Relaxed structures from a DFT study of Ag on Nb's site in LiNbO3 (R3c)

They can include metastable forms and reference structures, such as a clean host or a free molecule. Learned potentials proposed many of the starting structures, and made any amorphous part.

A periodic cell (AgLi38Nb37O114), relaxed in r2SCAN:
190
Lattice="7.7065 10.3818 4.6279 12.8441 -1.4831 -4.6279 -5.1376 11.8649 -4.6279" pbc="T T T"
Li 7.704 10.393 -9.236
O 8.425 8.953 -7.655
O 6.117 10.472 -7.665
O 8.579 11.711 -7.669
Li 5.177 8.898 -6.899
Li 10.264 8.927 -6.895
Li 7.694 13.318 -6.898
Ag 7.707 10.382 -6.379
Nb 10.279 5.932 -6.231
Nb 2.568 10.379 -6.231
Nb 10.275 14.835 -6.231
O 12.16 3.026 -5.359
O 9.281 4.566 -5.361
O 6.816 5.749 -5.362
O 11.952 5.755 -5.357
O 4.476 7.477 -5.362
O 1.576 9.019 -5.359
O 6.705 8.983 -5.383
O 11.839 9.036 -5.363
O -0.891 10.205 -5.357
O 9.417 10.219 -5.378
O 1.883 11.927 -5.361
O 6.995 11.949 -5.384
O 12.166 11.928 -5.364
O 4.139 13.471 -5.364
O 6.806 14.635 -5.36
O 11.956 14.655 -5.359
O 9.592 16.373 -5.359
O 11.852 17.917 -5.358
O 9.589 7.458 -5.346
O 4.232 10.217 -5.342
O 9.299 13.474 -5.346
Li 7.714 7.434 -4.653
Li 5.151 11.857 -4.653
Li 10.262 11.864 -4.654
Li 10.275 2.972 -4.62
Li 2.585 7.421 -4.617
Li 12.834 7.427 -4.617
Li 0.006 11.864 -4.621
Li 7.704 16.3 -4.617
Li 12.843 16.312 -4.618
Nb 10.267 0.016 -3.918
Nb 12.85 4.448 -3.92
Nb 7.708 4.456 -3.922
Nb -0.003 8.895 -3.92
Nb 5.181 8.929 -3.939
Nb 10.229 8.923 -3.94
Nb -2.549 13.347 -3.917
Nb 2.574 13.344 -3.922
Nb 7.711 13.296 -3.94
Nb 12.839 13.347 -3.921
Nb 10.275 17.804 -3.919
Nb 15.406 17.784 -3.917
O 6.14 7.537 -3.053
O 11.259 7.561 -3.053
O 3.487 8.716 -3.053
O 10.956 10.448 -3.053
O 0.891 13.168 -3.05
O 6.025 13.159 -3.055
O 8.374 14.868 -3.053
O 13.74 17.616 -3.05
O 8.593 -0.176 -3.046
O 5.819 1.539 -3.041
O 10.959 1.536 -3.046
O 3.559 3.086 -3.04
O 8.701 3.086 -3.049
O 13.835 3.081 -3.038
O 6.031 4.269 -3.044
O 11.169 4.267 -3.045
O 3.255 5.986 -3.047
O 8.392 5.99 -3.043
O 13.524 5.991 -3.045
O 0.996 7.539 -3.045
O -1.679 8.724 -3.038
O 8.587 8.727 -3.03
O 13.74 8.723 -3.047
O 0.681 10.44 -3.045
O 5.837 10.445 -3.028
O 16.101 10.437 -3.039
O -1.58 11.988 -3.045
O 3.561 11.985 -3.043
O 8.698 11.971 -3.029
O 13.838 11.986 -3.044
O 11.167 13.17 -3.044
O 16.309 13.167 -3.042
O -1.878 14.891 -3.044
O 3.252 14.889 -3.044
O 13.529 14.889 -3.048
O 0.993 16.439 -3.041
O 6.127 16.435 -3.047
O 11.269 16.437 -3.044
O 16.406 16.427 -3.046
O 3.462 17.621 -3.041
O 8.6 17.614 -3.046
O 10.967 19.338 -3.037
Li 7.704 1.486 -2.302
Li 0.006 5.935 -2.301
Li 5.141 5.938 -2.309
Li 10.28 5.944 -2.312
Li 15.409 5.936 -2.301
Li 2.578 10.373 -2.311
Li 7.709 10.383 -2.298
Li 12.84 10.381 -2.309
Li 0.006 14.833 -2.302
Li 5.142 14.826 -2.31
Li 10.264 14.828 -2.312
Li 15.414 14.826 -2.302
Li 7.707 19.275 -2.301
Nb -0.005 2.965 -1.603
Nb 5.14 2.973 -1.608
Nb 10.271 2.975 -1.603
Nb 2.581 7.427 -1.617
Nb 7.699 7.414 -1.606
Nb 12.83 7.421 -1.617
Nb 17.989 7.412 -1.601
Nb 0.012 11.866 -1.602
Nb 5.141 11.873 -1.606
Nb 10.282 11.86 -1.606
Nb 15.407 11.863 -1.608
Nb 2.574 16.31 -1.608
Nb 7.711 16.299 -1.617
Nb 12.84 16.306 -1.603
Nb 5.139 20.771 -1.603
O 1.884 0.063 -0.728
O 4.142 1.607 -0.724
O 1.665 2.783 -0.711
O 6.811 2.792 -0.728
O 4.453 4.508 -0.729
O 9.586 4.51 -0.73
O 6.71 6.049 -0.73
O 1.58 6.062 -0.731
O 11.848 6.053 -0.734
O 4.25 7.24 -0.729
O 9.377 7.238 -0.729
O 14.511 7.237 -0.73
O 17.309 8.95 -0.713
O 1.887 8.961 -0.734
O 7.021 8.956 -0.724
O 12.157 8.961 -0.731
O 4.148 10.507 -0.731
O 9.285 10.502 -0.725
O 14.421 10.501 -0.73
O 19.552 10.5 -0.73
O 1.682 11.693 -0.728
O 6.814 11.69 -0.722
O 11.957 11.686 -0.729
O 17.088 11.684 -0.722
O 4.453 13.412 -0.731
O 9.595 13.402 -0.731
O 14.728 13.402 -0.73
O 6.713 14.946 -0.731
O 11.853 14.945 -0.729
O 1.581 14.952 -0.729
O 4.247 16.137 -0.729
O 9.385 16.134 -0.732
O 7.029 17.848 -0.732
O 1.89 17.857 -0.725
O 4.146 19.414 -0.711
O 1.682 20.586 -0.724
Li 2.567 4.453 0.012
Li 7.704 4.452 0.015
Li 5.139 8.903 0.013
Li 10.274 8.898 0.012
Li 15.412 8.896 0.011
Li 7.71 13.348 0.012
Li 12.845 13.345 0.016
Li 2.573 13.351 0.016
Li 5.143 17.798 0.011
Nb 5.137 5.936 0.708
Nb 10.277 5.937 0.707
Nb 2.573 10.379 0.708
Nb 7.708 10.382 0.71
Nb 12.843 10.379 0.708
Nb 5.142 14.831 0.708
Nb 10.272 14.83 0.707
O 3.46 5.757 1.581
O 5.826 7.473 1.589
O 10.959 7.476 1.587
O 3.565 9.019 1.588
O 8.7 9.019 1.588
O 13.835 9.015 1.582
O 6.031 10.202 1.589
O 11.167 10.205 1.588
O 8.391 11.923 1.589
O 6.13 13.466 1.588
O 8.598 14.65 1.587
O 5.827 16.372 1.582
Li 7.711 7.417 2.33
Li 5.139 11.862 2.329
Li 10.274 11.867 2.329

A periodic cell (AgLi38Nb37O114, charge +2), relaxed in r2SCAN:
190
Lattice="7.7065 10.3818 4.6279 12.8441 -1.4831 -4.6279 -5.1376 11.8649 -4.6279" pbc="T T T"
O 8.475 8.933 -7.871
O 6.041 10.342 -7.779
O 8.5 11.69 -7.702
Li 10.317 8.82 -7.073
Li 7.762 13.413 -7.056
Li 5.116 8.83 -6.928
Ag 7.62 10.225 -6.581
Nb 10.262 5.955 -6.246
Nb 2.568 10.382 -6.237
Nb 10.28 14.853 -6.244
O 6.644 8.843 -5.533
O 12.147 3.026 -5.358
O 9.287 4.6 -5.355
O 4.446 7.461 -5.381
O 9.57 7.571 -5.415
O 11.705 9.11 -5.373
O -0.896 10.214 -5.352
O 4.252 10.238 -5.37
O 1.869 11.92 -5.352
O 12.157 11.949 -5.355
O 4.121 13.44 -5.356
O 9.251 13.466 -5.361
O 6.818 14.508 -5.38
O 11.94 14.644 -5.354
O 9.572 16.366 -5.351
O 11.836 17.899 -5.361
O 6.824 5.733 -5.345
O 11.921 5.786 -5.341
O 1.575 9.025 -5.348
O 8.992 10.598 -5.139
O 7.77 11.196 -4.799
Li 7.708 7.426 -4.664
Li 10.27 3.001 -4.646
Li 2.58 7.42 -4.61
Li 12.857 7.438 -4.644
Li -0.021 11.863 -4.63
Li 7.684 16.331 -4.641
Li 12.821 16.296 -4.636
Li 4.931 11.864 -4.476
Li 10.375 12.018 -4.545
Nb 10.234 0.015 -3.969
Nb 5.161 8.904 -3.969
Nb 15.362 17.701 -3.994
Nb 7.709 4.447 -3.91
Nb 12.841 4.459 -3.933
Nb 10.277 8.81 -3.878
Nb 0.014 8.913 -3.919
Nb -2.601 13.337 -3.93
Nb 2.522 13.347 -3.929
Nb 12.872 13.354 -3.912
Nb 7.797 13.462 -3.882
Nb 10.288 17.776 -3.896
O 6.064 13.094 -3.157
O 8.587 -0.176 -3.059
O 8.731 3.056 -3.059
O 13.847 3.104 -3.058
O 0.995 7.546 -3.051
O 6.152 7.539 -3.081
O -1.674 8.704 -3.056
O 3.483 8.708 -3.077
O 8.574 8.722 -3.06
O 13.705 8.702 -3.065
O 5.798 10.44 -3.066
O 10.885 10.448 -3.091
O 16.322 13.154 -3.051
O 3.252 14.883 -3.055
O 0.992 16.427 -3.055
O 6.162 16.415 -3.064
O 16.396 16.421 -3.054
O 3.471 17.606 -3.056
O 13.728 17.592 -3.08
O 11.001 1.433 -2.995
O 5.813 1.531 -3.032
O 3.56 3.079 -3.025
O 11.18 4.221 -3.033
O 6.041 4.256 -3.036
O 3.264 5.992 -3.038
O 8.411 5.971 -3.037
O 13.513 5.996 -3.036
O 11.232 7.501 -3.011
O 16.099 10.425 -3.05
O 0.653 10.458 -3.019
O -1.649 11.98 -3.024
O 3.536 12.002 -3.045
O 13.85 11.975 -3.038
O 0.844 13.173 -3.043
O 11.2 13.17 -3.035
O -1.93 14.862 -3.03
O 8.459 14.94 -3.012
O 13.555 14.893 -3.046
O 11.275 16.408 -3.037
O 8.604 17.627 -3.026
O 10.957 19.323 -3.029
O 8.719 12.108 -2.899
Li 7.688 1.479 -2.31
Li -0.001 5.944 -2.304
Li 5.147 5.937 -2.321
Li 10.277 5.878 -2.264
Li 15.409 5.92 -2.307
Li 2.571 10.377 -2.316
Li 7.701 10.401 -2.346
Li 12.83 10.368 -2.324
Li -0.025 14.847 -2.303
Li 5.164 14.809 -2.341
Li 15.431 14.812 -2.291
Li 7.712 19.296 -2.307
Li 10.325 14.826 -2.246
Nb 10.248 2.93 -1.615
Nb -0.026 2.964 -1.614
Nb 5.115 2.957 -1.602
Nb 2.585 7.421 -1.621
Nb 7.703 7.415 -1.611
Nb 12.883 7.407 -1.578
Nb 17.968 7.387 -1.626
Nb 10.297 11.85 -1.566
Nb 15.401 11.846 -1.616
Nb -0.016 11.896 -1.605
Nb 5.149 11.861 -1.61
Nb 2.594 16.273 -1.638
Nb 12.856 16.29 -1.593
Nb 7.707 16.363 -1.571
Nb 5.139 20.76 -1.611
O 1.881 0.069 -0.766
O 1.894 8.976 -0.757
O 19.539 10.487 -0.76
O 4.482 13.428 -0.774
O 1.876 17.839 -0.767
O 1.667 20.543 -0.79
O 4.12 1.604 -0.699
O 1.639 2.782 -0.705
O 6.807 2.784 -0.734
O 4.438 4.5 -0.728
O 9.622 4.465 -0.718
O 6.703 6.048 -0.744
O 11.855 6.046 -0.735
O 1.562 6.077 -0.738
O 4.246 7.237 -0.734
O 9.378 7.211 -0.73
O 14.539 7.239 -0.711
O 17.294 8.93 -0.728
O 7.026 8.954 -0.739
O 12.16 8.954 -0.745
O 4.136 10.522 -0.733
O 9.309 10.487 -0.71
O 14.445 10.483 -0.728
O 1.628 11.687 -0.71
O 6.821 11.682 -0.744
O 12.003 11.676 -0.745
O 17.105 11.678 -0.717
O 9.629 13.406 -0.695
O 14.754 13.388 -0.727
O 1.588 14.944 -0.732
O 11.864 14.942 -0.72
O 6.729 14.958 -0.742
O 4.253 16.148 -0.734
O 9.383 16.146 -0.705
O 7.001 17.885 -0.722
O 4.153 19.386 -0.746
Li 2.544 4.455 0.001
Li 7.708 4.452 -0.008
Li 5.139 8.9 -0.008
Li 10.277 8.879 0.013
Li 15.42 8.882 0.026
Li 2.594 13.337 0.003
Li 7.719 13.344 0.002
Li 12.86 13.338 0.019
Li 5.14 17.81 0.02
Nb 5.14 5.918 0.694
Nb 10.293 5.932 0.715
Nb 2.559 10.365 0.707
Nb 7.704 10.372 0.706
Nb 12.848 10.372 0.71
Nb 5.146 14.841 0.7
Nb 10.269 14.829 0.729
O 3.459 5.736 1.595
O 5.805 7.463 1.566
O 10.972 7.472 1.582
O 3.542 9.004 1.576
O 8.702 9.013 1.577
O 13.848 9.01 1.581
O 6.022 10.187 1.571
O 11.173 10.193 1.576
O 8.38 11.92 1.58
O 6.132 13.469 1.566
O 8.598 14.657 1.598
O 5.812 16.383 1.602
Li 7.704 7.411 2.275
Li 5.147 11.849 2.287
Li 10.261 11.849 2.315
Li 7.698 10.342 4.497

A periodic cell (AgLi38Nb37O114, charge +4, atomic moments summing to 1.7 μB), relaxed in r2SCAN:
190
Lattice="7.7065 10.3818 4.6279 12.8441 -1.4831 -4.6279 -5.1376 11.8649 -4.6279" pbc="T T T"
O 8.487 8.912 -7.763
O 6.216 10.474 -7.736
Li 10.322 8.839 -7.042
Li 5.169 8.934 -6.934
Ag 7.791 10.272 -6.531
O 8.548 12.685 -6.446
Nb 10.424 15.062 -6.434
Nb 10.274 5.958 -6.284
Nb 2.587 10.368 -6.243
O 7.442 12.084 -5.74
O 6.838 5.743 -5.367
O 11.949 5.796 -5.367
O 9.591 7.489 -5.386
O 6.531 8.728 -5.422
O 1.559 9.036 -5.355
O 11.781 9.044 -5.373
O 4.25 10.216 -5.36
O 1.93 11.944 -5.376
O 12.163 11.947 -5.358
O 9.326 13.371 -5.444
O 6.834 14.596 -5.386
O 11.931 14.654 -5.377
O 11.834 17.905 -5.376
O 12.181 3.014 -5.331
O 9.32 4.562 -5.35
O 4.469 7.464 -5.329
O -0.906 10.236 -5.348
O 9.377 10.277 -5.35
O 4.15 13.461 -5.323
O 9.578 16.347 -5.343
Li 0.148 11.763 -4.683
Li 7.696 16.345 -4.665
Li 10.314 2.944 -4.62
Li 2.566 7.43 -4.612
Li 7.723 7.405 -4.638
Li 12.869 7.465 -4.636
Li 12.829 16.306 -4.611
Li 4.918 11.836 -4.511
Li 10.355 11.868 -4.542
Nb -2.226 13.41 -4.189
Nb 7.807 4.482 -3.988
Nb 12.857 4.573 -3.974
Nb 15.372 17.724 -3.966
Nb 10.266 -0.004 -3.947
Nb 10.317 8.829 -3.906
Nb 0.009 8.899 -3.928
Nb 5.142 8.913 -3.892
Nb 2.525 13.358 -3.919
Nb 12.846 13.352 -3.914
Nb 10.283 17.793 -3.9
Nb 7.668 13.449 -3.841
O 8.611 -0.202 -3.055
O 10.89 1.538 -3.054
O 5.833 1.574 -3.075
O 13.934 3.212 -3.116
O 6.056 4.336 -3.069
O 3.251 6.002 -3.051
O 8.418 6.003 -3.06
O -1.69 8.701 -3.066
O 3.424 8.732 -3.065
O 8.568 8.737 -3.105
O 10.925 10.425 -3.076
O 0.624 10.481 -3.058
O 5.854 10.504 -3.134
O 16.09 10.452 -3.057
O 8.666 12 -3.117
O 0.832 13.175 -3.068
O 5.996 13.191 -3.082
O 11.143 13.17 -3.079
O -1.904 14.907 -3.064
O 13.522 14.904 -3.052
O 0.986 16.442 -3.053
O 6.151 16.439 -3.051
O 16.4 16.403 -3.053
O 13.737 17.626 -3.052
O 3.572 3.099 -3.023
O 8.706 3.102 -3.018
O 11.249 4.215 -3.014
O 13.544 6.061 -3.045
O 11.261 7.496 -3.018
O 0.983 7.553 -3.048
O 6.11 7.557 -2.981
O 13.716 8.741 -3.039
O -1.745 12.043 -2.957
O 3.533 12.005 -3.037
O 13.833 12.005 -3.027
O 16.32 13.168 -3.043
O 3.237 14.897 -3.049
O 8.45 14.9 -3.028
O 11.282 16.441 -3.028
O 3.469 17.624 -3.041
O 8.607 17.622 -3.029
O 10.971 19.334 -3.033
Li 12.572 2.123 -2.587
Li 5.121 6.009 -2.366
Li 7.706 1.443 -2.327
Li 0.031 5.937 -2.33
Li 10.308 5.9 -2.255
Li 15.408 6.056 -2.315
Li 2.533 10.393 -2.316
Li 7.71 10.421 -2.338
Li 12.829 10.402 -2.301
Li 0.005 14.845 -2.265
Li 10.317 14.84 -2.279
Li 15.4 14.805 -2.341
Li 5.124 14.862 -2.287
Li 7.708 19.308 -2.312
Nb 5.27 3.127 -1.752
Nb -0.021 2.972 -1.607
Nb 10.209 2.973 -1.581
Nb 12.861 7.441 -1.567
Nb 17.964 7.402 -1.621
Nb 2.59 7.458 -1.622
Nb 7.744 7.477 -1.637
Nb -0.023 11.894 -1.614
Nb 5.116 11.865 -1.589
Nb 10.263 11.874 -1.62
Nb 15.418 11.858 -1.606
Nb 2.585 16.295 -1.613
Nb 12.854 16.305 -1.595
Nb 7.699 16.358 -1.58
Nb 5.128 20.8 -1.585
O 4.322 1.553 -0.753
O 6.844 2.814 -0.751
O 6.753 6.044 -0.755
O 1.563 6.09 -0.774
O 4.26 7.241 -0.753
O 9.264 10.515 -0.755
O 1.665 20.537 -0.767
O 4.449 4.492 -0.73
O 9.604 4.524 -0.72
O 11.853 6.073 -0.718
O 14.533 7.243 -0.713
O 9.385 7.255 -0.722
O 17.314 8.94 -0.717
O 1.881 8.987 -0.741
O 7.027 8.966 -0.732
O 12.151 8.978 -0.719
O 4.136 10.503 -0.742
O 14.42 10.512 -0.726
O 19.583 10.491 -0.717
O 1.635 11.699 -0.731
O 6.806 11.7 -0.75
O 11.931 11.687 -0.748
O 17.11 11.66 -0.733
O 4.46 13.412 -0.734
O 9.594 13.411 -0.733
O 14.757 13.408 -0.725
O 11.861 14.95 -0.726
O 1.566 14.958 -0.733
O 6.722 14.961 -0.737
O 4.248 16.137 -0.726
O 9.377 16.147 -0.713
O 1.873 17.843 -0.736
O 7.003 17.884 -0.726
O 4.146 19.422 -0.73
O 1.866 0.098 -0.645
O 1.655 2.74 -0.645
Li 2.514 4.491 -0.112
Li 12.857 13.331 -0.079
Li 7.761 4.459 0.03
Li 5.126 8.92 0.007
Li 10.267 8.932 0.027
Li 15.414 8.906 0.013
Li 2.569 13.359 0.018
Li 7.712 13.355 0.01
Li 5.134 17.811 -0.01
Nb 5.282 5.964 0.613
Nb 10.295 5.966 0.737
Nb 2.544 10.396 0.71
Nb 7.695 10.402 0.703
Nb 12.845 10.392 0.713
Nb 5.147 14.836 0.715
Nb 10.275 14.845 0.71
O 3.513 5.872 1.561
O 5.846 7.489 1.552
O 10.956 7.501 1.614
O 3.565 9.043 1.571
O 13.835 9.04 1.59
O 8.706 9.064 1.6
O 6.03 10.213 1.585
O 11.168 10.231 1.605
O 8.388 11.943 1.572
O 6.142 13.471 1.6
O 8.621 14.645 1.617
O 5.84 16.368 1.594
Li 10.256 11.891 2.092
Li 7.727 7.446 2.304
Li 5.127 11.863 2.294
Li 7.647 10.294 4.418

A periodic cell (AgLi38Nb37O114, charge -3, atomic moments summing to 1 μB), relaxed in r2SCAN:
190
Lattice="7.7065 10.3818 4.6279 12.8441 -1.4831 -4.6279 -5.1376 11.8649 -4.6279" pbc="T T T"
Li 7.732 10.413 -9.119
O 8.621 11.871 -7.853
O 8.451 8.911 -7.712
O 6.059 10.487 -7.702
Li 5.212 8.912 -6.883
Li 10.238 8.976 -6.89
Li 7.678 13.279 -6.9
Ag 7.724 10.389 -6.268
Nb 10.264 5.942 -6.237
Nb 2.577 10.379 -6.23
Nb 10.277 14.821 -6.235
O 12.161 3.017 -5.367
O 9.268 4.563 -5.366
O 6.777 5.74 -5.359
O 11.937 5.753 -5.365
O 1.558 9.027 -5.367
O -0.904 10.205 -5.365
O 1.882 11.932 -5.365
O 12.173 11.912 -5.363
O 4.155 13.49 -5.362
O 11.964 14.655 -5.359
O 9.601 16.377 -5.369
O 11.855 17.927 -5.362
O 4.318 7.396 -5.32
O 9.584 7.444 -5.322
O 6.516 8.743 -5.289
O 11.909 8.984 -5.341
O 4.21 10.207 -5.316
O 9.57 10.191 -5.296
O 6.968 12.107 -5.319
O 9.316 13.486 -5.324
O 6.811 14.736 -5.338
Li 10.28 2.971 -4.612
Li 2.525 7.43 -4.578
Li 7.695 7.392 -4.636
Li 12.824 7.405 -4.59
Li -0.002 11.858 -4.611
Li 5.161 11.859 -4.641
Li 10.28 11.858 -4.634
Li 7.725 16.315 -4.595
Li 12.838 16.318 -4.603
Nb 5.239 8.869 -3.96
Nb 10.214 8.987 -3.954
Nb 7.656 13.262 -3.954
Nb 10.277 -0.006 -3.902
Nb 7.705 4.453 -3.93
Nb 12.884 4.454 -3.945
Nb -0.024 8.865 -3.938
Nb 2.577 13.344 -3.928
Nb 12.835 13.345 -3.922
Nb -2.552 13.386 -3.931
Nb 10.25 17.823 -3.94
Nb 15.411 17.807 -3.896
O 5.843 1.545 -3.051
O 3.572 3.076 -3.062
O 8.687 3.097 -3.053
O 6.022 4.277 -3.054
O 11.181 4.278 -3.067
O 0.675 10.42 -3.064
O 16.1 10.45 -3.051
O 0.907 13.173 -3.056
O -1.836 14.935 -3.056
O 8.357 14.932 -3.054
O 11.249 16.439 -3.069
O 8.589 17.642 -3.05
O 8.574 -0.167 -3.046
O 10.948 1.563 -3.044
O 13.847 3.086 -3.043
O 3.241 5.94 -3.009
O 8.383 5.992 -3.044
O 13.544 5.989 -3.049
O 0.955 7.514 -3.049
O 11.314 7.547 -3.048
O -1.702 8.721 -3.047
O 3.402 8.655 -3.044
O 8.571 8.718 -3.021
O 13.759 8.743 -3.02
O 5.825 10.446 -3.027
O 10.995 10.433 -2.965
O -1.561 11.991 -3.037
O 3.557 11.981 -3.042
O 8.702 11.972 -3.019
O 13.83 11.979 -3.049
O 6.01 13.201 -2.976
O 11.161 13.165 -3.042
O 16.29 13.179 -3.046
O 3.255 14.89 -3.049
O 13.517 14.874 -3.05
O 0.986 16.42 -3.035
O 6.095 16.449 -3.029
O 16.395 16.407 -3.047
O 3.449 17.619 -3.046
O 13.714 17.603 -3.039
O 10.962 19.346 -3.044
O 6.079 7.488 -2.918
Li 7.72 1.491 -2.302
Li 0.004 5.924 -2.297
Li 5.121 5.909 -2.267
Li 15.407 5.949 -2.297
Li 10.286 5.959 -2.338
Li 2.574 10.352 -2.336
Li 7.696 10.381 -2.305
Li 12.853 10.386 -2.281
Li 0.011 14.818 -2.296
Li 5.125 14.835 -2.284
Li 10.241 14.827 -2.336
Li 15.389 14.834 -2.301
Li 7.694 19.275 -2.296
Nb 0.022 2.964 -1.602
Nb 5.149 2.971 -1.618
Nb 10.306 2.989 -1.611
Nb 7.684 7.407 -1.596
Nb 12.783 7.422 -1.639
Nb 17.98 7.431 -1.597
Nb 2.603 7.475 -1.642
Nb -0.013 11.835 -1.616
Nb 5.137 11.861 -1.61
Nb 10.281 11.854 -1.598
Nb 15.411 11.867 -1.61
Nb 2.561 16.314 -1.604
Nb 7.721 16.261 -1.643
Nb 12.794 16.334 -1.6
Nb 5.124 20.758 -1.601
O 4.177 1.593 -0.773
O 1.734 2.833 -0.81
O 11.83 14.919 -0.753
O 1.898 0.062 -0.745
O 6.824 2.8 -0.737
O 4.468 4.515 -0.734
O 9.575 4.526 -0.745
O 6.736 6.033 -0.687
O 11.848 6.046 -0.723
O 1.557 6.071 -0.748
O 4.241 7.23 -0.701
O 9.383 7.245 -0.733
O 14.505 7.23 -0.746
O 1.866 8.963 -0.712
O 7.019 8.955 -0.705
O 12.161 8.964 -0.714
O 17.276 8.974 -0.746
O 4.147 10.49 -0.732
O 9.281 10.497 -0.71
O 14.414 10.503 -0.733
O 19.555 10.513 -0.737
O 1.688 11.686 -0.747
O 6.81 11.683 -0.714
O 11.955 11.705 -0.707
O 17.082 11.708 -0.748
O 4.438 13.393 -0.711
O 9.571 13.396 -0.735
O 14.714 13.403 -0.735
O 1.581 14.941 -0.731
O 6.7 14.948 -0.721
O 4.242 16.129 -0.732
O 9.38 16.134 -0.724
O 1.869 17.845 -0.743
O 7.029 17.846 -0.748
O 4.135 19.38 -0.748
O 1.668 20.59 -0.721
Li 7.713 4.44 0.023
Li 2.582 4.487 -0.013
Li 5.131 8.898 0.021
Li 10.275 8.897 0.015
Li 15.394 8.899 0.003
Li 2.559 13.341 0.009
Li 7.698 13.348 0.013
Li 12.841 13.356 0.008
Li 5.138 17.781 -0.002
Nb 5.14 5.934 0.723
Nb 10.262 5.936 0.696
Nb 2.562 10.391 0.697
Nb 7.703 10.379 0.716
Nb 12.843 10.384 0.716
Nb 5.132 14.822 0.712
Nb 10.273 14.82 0.697
O 3.465 5.78 1.585
O 5.829 7.477 1.593
O 10.951 7.48 1.572
O 3.566 9.027 1.576
O 8.687 9.009 1.589
O 13.821 9.015 1.581
O 6.024 10.216 1.591
O 11.163 10.207 1.581
O 8.397 11.916 1.584
O 6.127 13.463 1.584
O 8.58 14.644 1.556
O 5.821 16.359 1.582
Li 7.703 7.406 2.343
Li 5.133 11.877 2.339
Li 10.288 11.869 2.321
